Crystal	Symmetry	System	Method	Remark	Result	observed
TiPt5Si	P4/mmm	(113) surface	LDA	-	specific surface energy 2.22 J m⁻²	-
Ba4 Sb2 Te1	I-42d	-	r2SCANh	-	theoretical minimum direct band gap 1.79 eV; theoretical SOC-corrected band gap 1.61 eV; density 5.25 g cm⁻³; energy relative to competing phases -39 meV atom⁻¹	-
Au1 F9 Mn1	P-3	-	r2SCAN+rVV10	-	theoretical minimum direct band gap 1.49 eV	-
Cd15 Ga16 N16 O16 Sn1	P1	-	HSE06	-	volume per atom 13.5 Å³ per atom	-
Pd1 Sc1 Sn1	F-43m	-	LDA	-	modulus of rigidity 34 GPa; tensile modulus 93 GPa	-
rock-salt niobium carbide	Fm-3m	(100) surface plane	RPBE	on (100), O next to Nb, H to C	E_ads(dissociated H2O, adjacent fragments, RPBE) 0.07 eV	-
Ge1 Sb4 Te4	P-3m1	neutral Te vacancy, Te-rich	r2SCAN+rVV10	-	formation enthalpy 1.54 eV	-
Mg3Ni4P4	Immm	-	r²SCAN	-	volume per atom 13.2 Å³ per atom	-
Cr1 O6 W1	C2/m	(001) surface plane	r2SCAN+rVV10	-	E_vac − E_VBM (semilocal DFT) 8.95 eV; EA (semi-local DFT) 7.67 eV	-
As2O5 (arsenic pentoxide)	C2/c	-	r²SCAN	-	volume per atom 11.5 Å³ per atom	As2O5 (P212121): volume 12.07 Å³/atom (diffraction)
LaNi5 (lanthanum pentanickel)	P6/mmm	(30-31) surface plane	LDA	-	vacuum work function 4.17 eV	LaNi5 (phase not stated): work function 3.47 eV (1200 to 1450 K, thermionic, at maximum emission current, thermionic emission)
ordered BeGe0.5Si0.5N2	Pmn21	-	r²SCAN	-	density 4.16 g cm⁻³; energy relative to competing phases 1 meV atom⁻¹; cohesive energy per atom 5.49 eV per atom	-
Be1 O9 Si4	Cc	-	derived from a search for surface states (r2SCAN)	-	bulk bandgap retention at the surface with a semilocal functional 99 %	-
Li4 Ni1 O12 Sn4	I212121	-	r²SCAN	-	modulus of rigidity 56 GPa; tensile modulus 142 GPa	-
Ba2 Cu2 La2 O11 Ti2	P4/mmm	-	r²SCAN	-	volume per atom 12.9 Å³ per atom	-
As1 Ca2 I1	R-3m	Na on the Ca site	the study of a defect (r2SCAN+rVV10, against HSE06's band edges, with one trapped carrier's self-interaction removed)	-	defect formation energy for a midgap Fermi level, minimized over the allowed atomic chemical potentials 0.60 eV	-
Be4 Hf1 O7 Pb1	P63mc	-	r²SCAN	-	volume per atom 9.4 Å³ per atom	-
Mo2 O11 Sb2	R32	-	DD-r2SCANH with spin-orbit coupling	-	theoretical VBM–CBM gap 5.89 eV	-
Ge1 Pt2	P-3	(2-1-11) surface plane	r²SCAN	-	vacuum work function 5.16 eV	-
O10 Ru2 Ta3	P42/mnm	-	r2SCANh	-	formation energy per atom -2.46 eV per atom	-
Li2 Mn1 O4 Sn1	P41	ion: Li, by: vacancy, directions: 3	a search for hops corrected in HSE06 (with a learned potential, which alone relaxed some or all structures)	here with no correction for the supercell's size	V_Li diffusion barrier E_mig for transport in all three directions at the HSE06 level 0.22 eV	-
As2 Se7 Sr10	C2/m	-	HSE06	-	theoretical minimum direct band gap 1.02 eV; theoretical SOC-corrected band gap 0.99 eV	-
Ca1 Ga1 Ge1 O6 Y1	P21	-	DD-r2SCANH with spin-orbit coupling	-	energy by which the lowest direct gap exceeds the band gap with the DD-r2SCANH functional 0.10 eV	-
Fe2 Rh3 Zn1	P-3m1	(10-12) surface plane	r²SCAN	-	specific surface energy 2.21 J m⁻²	-
Ca1 Hf2 O7 Si1	Cmcm	-	r²SCAN	-	modulus of rigidity 132 GPa; tensile modulus 331 GPa	-
hexagonal MnPtGa	P63/mmc	(11-24) surface plane	r²SCAN	-	specific surface energy 1.37 J m⁻²	-
Cl5 F1 N3 Nb4 Ti2	P-1	-	r2SCAN+D4	-	formation energy per atom -1.70 eV per atom	-
Al2 Gd1 Lu1 O6	Pmn21	-	r²SCAN	-	formation energy per atom -3.59 eV per atom	-
PbTiO4	Cmmm	-	r2SCAN+rVV10	-	modulus of rigidity 78 GPa; tensile modulus 205 GPa	-
alpha-germanium selenide	-	-	vdW-DF3-opt2	-	formation energy per atom -0.25 eV per atom	formation enthalpy -50.3 kJ/mol, or -0.261 eV/atom (298.15 K, fluorine combustion calorimetry)
O2 Pt1 Zn1	Pmmm	-	r²SCAN	-	density 9.74 g cm⁻³; cohesive energy per atom 4.02 eV per atom; D(EF) 0.228 per eV per atom	-
Cs2 Hg1	P42/mnm	-	r²SCAN	-	formation energy per atom -0.12 eV per atom	-